AuCr₂GaO₄ [C2/m] by PBE (remark: not the ground state) -> mass per unit volume 7.472 g/cc, average nearest-neighbor distance ⟨dNN⟩ 2.025 angstrom, a 12.76 angstrom, cell length b 2.984 angstrom, c lattice constant 5.122 angstrom, interaxial angle β in the conventional cell 97.83 °
PbHgSSe [P3m1] by PBEsol -> mass per unit volume 6.787 g/cc, average nearest-neighbor distance ⟨dNN⟩ 2.654 angstrom, a 4.346 angstrom, c lattice constant 7.760 angstrom, mean distance d_avg of the 4 nearest atoms from the Hg site 2.638 angstrom
MgCdIn₄O₈ [F-43m] by PBE -> mass per unit volume 6.175 g/cc, average nearest-neighbor distance ⟨dNN⟩ 2.159 angstrom, a 9.200 angstrom, mean distance d_avg of the 6 nearest atoms from the In site 2.215 angstrom
CaSrTi₂O₆ [P4/mmm] by PBE -> mass per unit volume 4.425 g/cc, average nearest-neighbor distance ⟨dNN⟩ 2.110 angstrom, a 3.914 angstrom, c lattice constant 7.824 angstrom, mean distance d_avg of the 12 nearest atoms from the Ca site 2.747 angstrom
CsO3Cl [Pnma] by PBEsol -> mass per unit volume 3.258 g/cc, average nearest-neighbor distance ⟨dNN⟩ 1.823 angstrom, cell length b 5.967 angstrom, c lattice constant 5.181 angstrom, mean distance d_avg of the 9 nearest atoms from the Cs site 3.202 angstrom [experimental value: CsO3Cl (R3m): density 3.626 g/cm³ (293 K)]
VWSe₄ [P-6m2] by PBE+D3(BJ) -> mass per unit volume 7.776 g/cc, average nearest-neighbor distance ⟨dNN⟩ 2.508 angstrom, a 3.296 angstrom, c lattice constant 12.50 angstrom, mean distance d_avg of the 6 nearest atoms from the V site 2.480 angstrom
Lu2ZrN2S2 [P-6m2] by PBE -> mass per unit volume 6.959 g/cc, average nearest-neighbor distance ⟨dNN⟩ 2.427 angstrom, a 3.564 angstrom, c lattice constant 11.57 angstrom, mean distance d_avg of the 6 nearest atoms from the Lu site 2.583 angstrom
V₂SnSiH₂ [Pmm2] by PBEsol -> mass per unit volume 6.264 g/cc, average nearest-neighbor distance ⟨dNN⟩ 2.066 angstrom, a 3.221 angstrom, cell length b 3.662 angstrom, c lattice constant 5.634 angstrom, mean distance d_avg of the 12 nearest atoms from the Si site 2.586 angstrom
elpasolite-type Cs₂AgInF₆ by r2SCAN -> mass per unit volume 5.387 g/cc, average nearest-neighbor distance ⟨dNN⟩ 2.346 angstrom, a 9.057 angstrom, mean distance d_avg of the 2 nearest atoms from the F site 2.264 angstrom
TiNiCu2Al8 [P422] by PBEsol -> mass per unit volume 4.120 g/cc, average nearest-neighbor distance ⟨dNN⟩ 2.509 angstrom, a 6.054 angstrom, c lattice constant 4.943 angstrom, mean distance d_avg of the 10 nearest atoms from the Ni site 2.551 angstrom
MgZn₂O₃ [Cc] by PBEsol -> mass per unit volume 4.744 g/cc, average nearest-neighbor distance ⟨dNN⟩ 1.969 angstrom, a 5.583 angstrom, cell length b 9.659 angstrom, c lattice constant 5.598 angstrom, interaxial angle β in the conventional cell 109.7 °
TlNaNiF₄ [I4mm] by PBEsol -> mass per unit volume 5.913 g/cc, average nearest-neighbor distance ⟨dNN⟩ 2.136 angstrom, a 3.984 angstrom, c lattice constant 12.81 angstrom, mean distance d_avg of the 9 nearest atoms from the Tl site 2.830 angstrom
Li₂PNbS₆ [R3] by PBE -> mass per unit volume 2.439 g/cc, average nearest-neighbor distance ⟨dNN⟩ 2.182 angstrom, a 6.326 angstrom, c lattice constant 19.46 angstrom, mean distance d_avg of the 6 nearest atoms from the P site 2.855 angstrom
Na₃PtO₂ [P4₂/mnm] by PBE -> mass per unit volume 4.762 g/cc, average nearest-neighbor distance ⟨dNN⟩ 2.175 angstrom, a 5.738 angstrom, c lattice constant 6.270 angstrom, average distance from the Na site to its first coordination shell 2.478 angstrom
cubic Laves phase SrPd₂ [Fd-3m] by PBEsol -> mass per unit volume 8.471 g/cc, average nearest-neighbor distance ⟨dNN⟩ 2.909 angstrom, a 7.781 angstrom, mean distance d_avg of the 6 nearest atoms from the Pd site 2.751 angstrom [experimental value: density 8.474 g/cm³ (Cu2Mg type (C15)), a = 7.8 Å (diffraction)]
BaSrHfZrO₆ [P4₂/mmc] by PBEsol -> mass per unit volume 6.892 g/cc, average nearest-neighbor distance ⟨dNN⟩ 2.236 angstrom, a 5.861 angstrom, c lattice constant 8.284 angstrom
NaGe₂ [P-3m1] by PBEsol -> mass per unit volume 4.013 g/cc, average nearest-neighbor distance ⟨dNN⟩ 2.682 angstrom, a 4.007 angstrom, c lattice constant 5.005 angstrom, mean distance d_avg of the 6 nearest atoms from the Na site 3.102 angstrom
TaNbP₂ [P3m1] by LDA -> mass per unit volume 7.549 g/cc, average nearest-neighbor distance ⟨dNN⟩ 2.390 angstrom, a 3.327 angstrom, c lattice constant 7.706 angstrom, mean distance d_avg of the 4 nearest atoms from the P site 2.408 angstrom
PbSiCSn [P3m1] by PBE -> mass per unit volume 7.143 g/cc, average nearest-neighbor distance ⟨dNN⟩ 2.407 angstrom, a 3.329 angstrom, c lattice constant 17.73 angstrom, average distance from the Pb site to its first coordination shell 3.180 angstrom
SnGe₃Te₄ [Pm] by rev-vdW-DF2 -> mass per unit volume 6.046 g/cc, average nearest-neighbor distance ⟨dNN⟩ 2.814 angstrom, a 4.573 angstrom, cell length b 4.269 angstrom, c lattice constant 11.92 angstrom, interaxial angle β in the conventional cell 91.13 °
ZrTaN₂ [P4/mmm] by PBEsol -> mass per unit volume 11.24 g/cc, average nearest-neighbor distance ⟨dNN⟩ 2.229 angstrom, a 3.153 angstrom, c lattice constant 4.463 angstrom, mean distance d_avg of the 6 nearest atoms from the Ta site 2.230 angstrom
In2PBr [P-6m2] by rev-vdW-DF2 -> mass per unit volume 4.030 g/cc, average nearest-neighbor distance ⟨dNN⟩ 2.731 angstrom, a 4.181 angstrom, c lattice constant 18.54 angstrom, mean distance d_avg of the 3 nearest atoms from the Br site 2.972 angstrom
CdMnSeTe [R3m], alternating spin-up and spin-down (10-11) planes by PBEsol -> mass per unit volume 5.456 g/cc, average nearest-neighbor distance ⟨dNN⟩ 2.593 angstrom
rock-salt InSb by r2SCAN -> mass per unit volume 6.959 g/cc, average nearest-neighbor distance ⟨dNN⟩ 3.045 angstrom, a 6.089 angstrom, mean distance d_avg of the 6 nearest atoms from the Sb site 3.045 angstrom [experimental value: InSb (cubic, F-43m): density 5.789 g/cm³ (single crystal, 298 K)]
CoNiSn [P3m1] by PBEsol -> mass per unit volume 9.845 g/cc, average nearest-neighbor distance ⟨dNN⟩ 2.494 angstrom, a 4.211 angstrom, c lattice constant 5.191 angstrom, mean distance d_avg of the 14 nearest atoms from the Sn site 2.796 angstrom
CoCl₂ [P-3m1] by rev-vdW-DF2 -> mass per unit volume 3.619 g/cc, average nearest-neighbor distance ⟨dNN⟩ 2.414 angstrom, a 3.477 angstrom, c lattice constant 5.690 angstrom, mean distance d_avg of the 3 nearest atoms from the Cl site 2.414 angstrom [experimental value: CoCl2 (hexagonal, R-3m): density 3.36 g/cm³ (298 K)]
Sc₆MgCdC₂ [Fm-3m], (001) in-plane biaxial strain of +3% by PBEsol -> mass per unit volume 3.689 g/cc, average nearest-neighbor distance ⟨dNN⟩ 2.466 angstrom, minimum distance from C to its nearest neighbors 2.216 angstrom, largest C–ligand distance in the first coordination shell 2.338 angstrom, εzz (z normal to the (001) plane) -2.381 %
Ba₂PbSnO₆ [P4/mmm] by r2SCAN -> mass per unit volume 7.710 g/cc, average nearest-neighbor distance ⟨dNN⟩ 2.255 angstrom, a 4.215 angstrom, c lattice constant 8.445 angstrom, mean distance d_avg of the 6 nearest atoms from the Pb site 2.133 angstrom
Pt2GeSi [Pmn21] by PBEsol -> mass per unit volume 13.09 g/cc, average nearest-neighbor distance ⟨dNN⟩ 2.460 angstrom, a 3.639 angstrom, cell length b 5.708 angstrom, c lattice constant 5.994 angstrom, mean distance d_avg of the 10 nearest atoms from the Pt site 2.704 angstrom
InBN₂ [Amm2] by rev-vdW-DF2 -> mass per unit volume 5.367 g/cc, average nearest-neighbor distance ⟨dNN⟩ 1.598 angstrom, a 12.70 angstrom, cell length b 5.944 angstrom, c lattice constant 5.037 angstrom, mean distance d_avg of the 3 nearest atoms from the In site 2.058 angstrom
BiAs₃SeTe₅ [Cm] by PBE+D3(BJ) -> mass per unit volume 6.828 g/cc, average nearest-neighbor distance ⟨dNN⟩ 2.713 angstrom, a 14.47 angstrom, cell length b 4.058 angstrom, c lattice constant 9.596 angstrom, interaxial angle β in the conventional cell 96.51 °
Pb₂HfTaO₆ [Fm-3m] by PBEsol -> mass per unit volume 10.65 g/cc, average nearest-neighbor distance ⟨dNN⟩ 2.187 angstrom, a 8.154 angstrom, mean distance d_avg of the 6 nearest atoms from the Hf site 2.073 angstrom